First-principles data

[r2SCAN+rVV10] Zn3In2Se6 (P3m1, #156): volume = 25 Å³ per atom
[r2SCAN meta-GGA] Sc3GeTe2 (Fddd, #70): volume = 24 Å³ per atom
[r2SCAN+rVV10] Ag2ZnGeSeS3 (Cm, #8): volume = 22 Å³ per atom
[HSE06+D3] CuAlTeS (Cc, #9): volume = 22 Å³ per atom
[r2SCAN+D4] GeNb3Te6 (Pnma, #62): volume = 27 Å³ per atom
[HSE06 hybrid DFT] CuScS2 (P3m1): volume = 18 Å³ per atom [experiment: volume = 18.40 Å³/atom (diffraction)]
[r2SCAN+rVV10] K3BiAs6Se12 (P-3, #147): volume = 29 Å³ per atom
[r2SCAN meta-GGA] Zr3N (P6_322, #182): volume = 18 Å³ per atom
[DFT-LDA] Cu7Ag2 (I4/mmm): volume = 12 Å³ per atom
[r2SCAN meta-GGA] ThCu3 (P63/mmc): volume = 18 Å³ per atom
[r2SCAN meta-GGA] Ho3FeB7 (Cmcm, #63): volume = 11 Å³ per atom
[r2SCAN+rVV10] Bi6Cr2O15 (Ccc2): volume = 15 Å³ per atom